First-principles data

Within optB88-vdW, P substituting for Se (next to 3 Hf) in HfTaSe4 (space group P-3m1) (1 in 16) is found to have a DOS near EF (about ±0.4 eV) of 0.372 states/eV per atom. Within HSE06@PBE, orthorhombic Cd₃SSeTe (space group #44) is found to have a calculated minimum direct band gap of 1.134 eV. B1 PbTe was studied in PET-OMat-S (machine-learned potential), where its volume equals 35.5 Å3/atom. In experiments on it, the volume is 33.90 Å³/atom (diffraction). Within rVV10, a sheet of SnGeSe4 (space group C2/m) (1 layer) is found to have a calculated minimum direct band gap of 0.301 eV.